HSE06 predicts that AgAlGeSe4 (space group I-4) has an E_f of -0.6 eV/atom.
HSEsol gives VAg5Zn4 (space group P4/mmm, No. 123) a calculated energy band gap of 0.0 eV.
M05-2X gives C4H5N2O3P (space group P21/c) (at 3 GPa) a calculated energy band gap of 6.8 eV.
HSE12 gives chalcopyrite silver aluminum sulfide (at 2 GPa) a volume of 21 Å³ per atom. Measurements on AgAlS2 (I-42d) at ambient pressure find a volume of 20.80 Å³/atom (diffraction).
GGA-PBEsol gives potassium thioarsenate (K3AsS4) (space group I-43m, No. 217) a volume of 27 Å³ per atom.
HSE06 predicts that Ca2FeN2 (space group C2/m, No. 12) (remark: not the ground state; doubtful) has an E_f of -0.7 eV/atom.
r²SCAN predicts that Mn3Fe3Pd2Ni4 (space group P2/m, No. 10) has a total magnetic moment per atom of 2.0 μB per atom.
HSE06 gives Gd3Pt2AuIn3 (space group P-62m, No. 189) (on the lattice of La3Pt2AuIn3) a calculated energy band gap of 0.0 eV.
GGA-PBEsol gives NiRh7Pd2 (space group C2, No. 5) (+0.8% biaxial strain in the (001) plane) a maximum first-shell bond length around nickel of 2.683 Å and a strain perpendicular to the (001) plane of -0.509 %.
HSE06 predicts that Ni2F5 (space group C2/c, No. 15) has a largest local magnetic moment (spin contribution) of 1.472 μB.
r²SCAN gives α-TeVO4 (space group P21/c) (+1% biaxial strain in the (100) plane) a cell length a of 5.062 Å, a b lattice parameter of 4.980 Å, a lattice parameter c of 12.79 Å, a D_calc of 5.209 g cm⁻³, an average nearest-neighbor distance of 1.844 Å and a shortest V–neighbor distance in the first coordination shell of 1.708 Å. As measured, TeVO4 (P21/c) has a = 5.099, b = 4.934, c = 12.672 Å (crystal structure determination, on the paper's own axes).
HSE06+D3(BJ) predicts that C3H5F5NNb (space group Pna21, No. 33) has a calculated smallest direct gap of 6.364 eV.
GGA-PBEsol predicts that YSc4Pt5 (space group P4/mmm, No. 123) has a volume of 18 Å³ per atom.
SCAN0 gives CsRbK2Ca4As4 (space group I4mm, No. 107) a calculated smallest direct gap of 3.075 eV.
rVV10 gives C16H4F6P2Te2 (space group P-1) (remark: doubtful) an electron effective mass m* of 5.21 m_0.
GGA-PBEsol gives Na3BrI2 (space group Cm, No. 8) (Cm order with 50% unlike pairs) a D_calc of 2.755 g cm⁻³, an average nearest-neighbor distance of 2.915 Å, a cell length a of 8.371 Å, a b lattice parameter of 14.57 Å, a lattice parameter c of 8.412 Å and a lattice parameter β (conventional cell) of 108.9 °.